Calculated properties

Calculations on monoclinic Ga$_{3}$PAs$_{2}$ (space group No. 8) (-1.2% axial strain in the [001] direction) with HSE06@PBE yield a calculated smallest direct gap of 1.379 eV. With DFT-PBEsol, we obtain for Pb2ZrTiO6 (space group I4mm) (+2% biaxial strain in the (100) plane) a calculated smallest direct gap of 2.465 eV. With DFT-r2SCAN, we obtain for GeC5 (space group P3m1) a calculated smallest direct gap of 2.875 eV. In the lab, BaSrTi2O6 (alloy, Pm-3m) shows a smallest direct gap of 3.96 eV (film, optical transmittance). Calculations on BaSrTi2O6 (space group Fm-3m) (-3% uniaxial strain along [001]) with DFT-PBE yield a calculated smallest direct gap of 1.704 eV. When unstrained GaN (P63mc) is measured, the band gap is 3.36 eV (300 K, direct). Calculations on wurtzite gallium nitride (-1% axial strain in the [0001] direction) with HSE06@PBE yield a calculated smallest direct gap of 3.242 eV. With DFT-PBEsol, we obtain for a freestanding sheet of Sb$_{2}$SeTe$_{2}$ (+3% uniaxial strain along the shortest lattice vector, other dimensions fixed) a calculated smallest direct gap of 0.825 eV. With LAK, we obtain for tetragonal cesium lead iodide (in the unit cell of CsSnI$_{3}$) a calculated smallest direct gap of 1.964 eV. Measurements on unstrained KTaO3 (Pm-3m) find a smallest direct gap of 4.15 eV (295 K, spectroscopic ellipsometry). With DFT-PBEsol, we obtain for KTaO3 (space group Pm-3m) (-1.5% uniaxial strain along [111]) a calculated smallest direct gap of 2.612 eV. Calculations on tetragonal lanthanum oxytelluride (space group No. 139) (in the unit cell of Gd$_{2}$O$_{2}$Te) with DFT-r2SCAN yield a calculated smallest direct gap of 2.503 eV. Calculations on tetragonal sodium lanthanum titanate (space group No. 121) ([110]–[001] shear strain: +3%) with DFT (LDA) yield a calculated smallest direct gap of 2.018 eV. Calculations on monoclinic ordered Mg$_{0.375}$Zn$_{0.625}$O (space group No. 6) with HSE06@PBE yield a calculated smallest direct gap of 3.455 eV. Calculations on ZnSiN2 (space group P3m1) (at 1.5 GPa) with GW (G₀W₀@PBE) yield a calculated smallest direct gap of 1.802 eV. Calculations on Sn5Ge3O8 (space group Imm2) with HSE06@PBE yield a calculated smallest direct gap of 1.093 eV. With DFT (LDA), we obtain for Pb2ZrSnO6 (space group R3m) a calculated smallest direct gap of 2.950 eV. Measurements on unstrained Si3N4 (c (cubic), Fd-3m) find a band gap of 4.8 eV. Calculations on beta-silicon nitride (-1.5% axial strain in the [0001] direction) with DFT-HSE06 yield a calculated smallest direct gap of 6.189 eV. When Se (P3221) is measured, the smallest direct gap is 1.95 eV (at an unstated temperature). Calculations on trigonal Se (space group P3221) with HSE06@PBE yield a calculated smallest direct gap of 1.711 eV. With HSE06@PBE, we obtain for monoclinic ordered GeS$_{0.5}$Se$_{0.25}$Te$_{0.25}$ (space group No. 6) (+1% (001) biaxial strain) a calculated smallest direct gap of 1.190 eV. With HSE06@PBE, we obtain for HfSiC2 (space group R3m) (+0.75% biaxial strain in the (0001) plane) a calculated smallest direct gap of 2.169 eV. Calculations on SiGe (space group R3m) with GFN1-xTB (tight binding) yield a calculated smallest direct gap of 0.685 eV. With HSE06@PBE, we obtain for Y2TaNbO8 (space group P-4m2) (-1% biaxial strain in the (100) plane) a calculated smallest direct gap of 4.319 eV. Calculations on rhombohedral BaAl$_{2}$ZrO$_{6}$ (space group No. 155) (under 8 GPa pressure) with DFT-PBE yield a calculated smallest direct gap of 3.136 eV. With GW (G₀W₀@PBE), we obtain for monoclinic PbGe$_{3}$Se$_{4}$ (space group No. 6) (+3% (001) biaxial strain) a calculated smallest direct gap of 1.339 eV. With PBE+D3, we obtain for tetragonal MgSnO$_{2}$ (space group No. 99) a calculated smallest direct gap of 1.768 eV. With DFT-r2SCAN, we obtain for orthorhombic Hf$_{3}$SiO$_{8}$ (space group No. 65) a calculated smallest direct gap of 3.371 eV. As measured, unstrained AlSb (zincblende, F-43m) has a smallest direct gap of 2.3 eV (295 K, critical point E0, electroreflectance). Calculations on wurtzite aluminum antimonide (+2.4% biaxial strain parallel to (0001), zero out-of-plane strain) with DFT-PBE yield a calculated smallest direct gap of 0.652 eV. Measurements on BaTiO3 (Pm-3m) find a band gap of 3.41 eV (thermal gap from high-temperature equilibrium conductivity (above 600 C), conductivity minimum vs PO2). With DFT-HSE06, we obtain for cubic BaTiO3 (space group Pm-3m) a calculated smallest direct gap of 3.288 eV. With r2SCAN+SOC, we obtain for orthorhombic BaSnZr$_{2}$O$_{6}$ (space group No. 25) (+1% (001) biaxial strain) a calculated smallest direct gap of 3.249 eV. Calculations on GeSi2N4 (space group P21/m) (-0.5% biaxial strain in the (010) plane) with HSE06@PBE yield a calculated smallest direct gap of 5.479 eV. In the lab, AlN (P63mc) shows a band gap of 6.2 eV (adamantine, 300 K). With DFT (LDA), we obtain for wurtzite aluminum nitride a calculated smallest direct gap of 4.368 eV. Calculations on Ga5Cl9 (space group R-3c) (at 6 GPa) with DFT-PBEsol yield a calculated smallest direct gap of 2.139 eV. Calculations on Cu4NBr (space group P-43m) with PBE0 yield a calculated smallest direct gap of 2.820 eV. Calculations on orthorhombic SnBe$_{4}$SSe$_{4}$ (space group No. 44) with r2SCANh yield a calculated smallest direct gap of 1.505 eV.